Calculated properties

As measured, Ga2S3 (Cc) has a band gap of 2.8 eV. GW (G₀W₀@r²SCAN) predicts that monoclinic gallium(III) sulfide (Cm, monoclinic) has a calculated band gap of 3.09 eV.
DFT (PBEsol) gives monoclinic Cd$_{2}$HfO$_{4}$ (C2/m, monoclinic) (+0.75% (001) biaxial strain) a volume of 13.6 Å³ per atom.
DFT (PBEsol) gives Mg2HfZrN4 (P2/m) (+1.2% biaxial strain in the (010) plane) an energy relative to the unstrained cell of 4.124 meV/atom and a mean in-plane stress, positive in tension of 5.042 GPa.
DFT (r2SCAN) gives orthorhombic InAl$_{2}$NP$_{2}$ (Imm2, orthorhombic) (+3% (001) biaxial strain, out-of-plane dimension fixed) a calculated smallest direct gap of 1.148 eV.
DFT (r2SCAN) gives rhombohedral V$_{4}$Pt (R-3m, rhombohedral) a lattice constant a of 4.231 Å, a lattice constant c of 13.03 Å, a density of 9.833 g/cm³ and a mean distance to the nearest neighbour of 2.515 Å.
r²SCAN+SOC gives ScHfGe4 (Pm) a volume of 18.0 Å³ per atom.
MACE-MPA-0 (machine-learned potential) gives tetragonal Y$_{2}$CoPtB (P4/mmm, tetragonal) (+3% (110) biaxial strain) a lowest optical phonon at the zone centre (negative if imaginary) of -44.62 cm⁻¹.
When unstrained BeO (wurtzite, P63mc) is measured, the band gap is 10.6 eV. DD-r²SCANH predicts that cubic beryllium oxide (F-43m, cubic) (+3% (001) biaxial strain) has a calculated band gap of 10.09 eV.
DFT (PBEsol) gives cubic RuPd$_{3}$ (Pm-3m, cubic) a calculated band gap of 0.00 eV.
hybrid DFT (HSE06) gives tetragonal Nb$_{5}$MoSn$_{2}$ (P-4m2, tetragonal) a density of states within about 0.2 eV of the Fermi level of 0.814 states/eV per atom.
HISS+SOC gives tetragonal hafnium diantimonide (P4/nmm, tetragonal) a density of states within about 0.2 eV of the Fermi level of 0.273 states/eV per atom.
vdW-DF3-opt2 predicts that monoclinic YMg$_{2}$Si$_{2}$ (C2/m, monoclinic) (remark: doubtful: it includes the strain energy of another functional's geometry) has a formation energy of -0.38 eV per atom.
PET-OMat-S (machine-learned potential) gives tetragonal Ag$_{2}$Ni$_{3}$Zn (P4/mmm, tetragonal) an elastic constant C44 of 86.53 GPa, a Poisson's ratio (Hill average) of 0.373, a longitudinal speed of sound in a polycrystal of 4.421 km/s, a transverse speed of sound in a polycrystal of 1.991 km/s and an elastic Debye temperature of 281.2 K.
r²SCAN+SOC predicts that Na4Ba3SrAs4 (P-43m) has a mean electron effective mass of 0.22 electron masses.
PET-OMat-S (machine-learned potential) predicts that tetragonal K$_{5}$PS (P4/mmm, tetragonal) has a lowest optical phonon at the zone centre (negative if imaginary) of 43.74 cm⁻¹.
DFT (r2SCAN) gives orthorhombic Sc$_{4}$CS$_{2}$ (Cmmm, orthorhombic) a density of states within about 0.2 eV of the Fermi level of 0.472 states/eV per atom.
rSCAN predicts that tetragonal KCd$_{2}$InSe$_{4}$ (I-42m, tetragonal) has a calculated band gap of 1.02 eV.
SevenNet-l3i5 (machine-learned potential) gives Rb2NaLiSe2 (P-4m2) a volume of 29.7 Å³ per atom.
DFT (PBEsol) predicts that cubic Ag$_{7}$Cu (Fm-3m, cubic) (at the lattice parameters of Pt$_{7}$Cu) has an electron-phonon coupling constant λ of 0.109 and an electrons' mean free path at 300 K of 54.06 nm.
DFT (PBEsol) predicts that triclinic CdPb$_{5}$S$_{2}$Se$_{4}$ (P1, triclinic) has a bulk modulus of 52 GPa.
DFT (PBEsol) predicts that hexagonal YNi$_{2}$Ge (P6$_{3}$/mmc, hexagonal) has an elastic constant C33 of 98.52 GPa, an elastic constant C44 of 42.20 GPa, a Poisson's ratio (Hill average) of 0.290, a longitudinal speed of sound in a polycrystal of 4.841 km/s, a transverse speed of sound in a polycrystal of 2.635 km/s and an elastic Debye temperature of 348.7 K.
HSE06+D3 predicts that trigonal Zn$_{2}$SCl$_{2}$ (P-3m1, trigonal) has a calculated smallest direct gap of 3.306 eV.
MACE-MPA-0 (machine-learned potential) gives V3Al (Pm-3n) (+1.5% uniaxial strain along [110]) a volume of 13.9 Å³ per atom.
AM05 gives triclinic Mo$_{3}$WO$_{12}$ (P1, triclinic) (+1.5% (001) biaxial strain) a calculated smallest direct gap of 1.552 eV.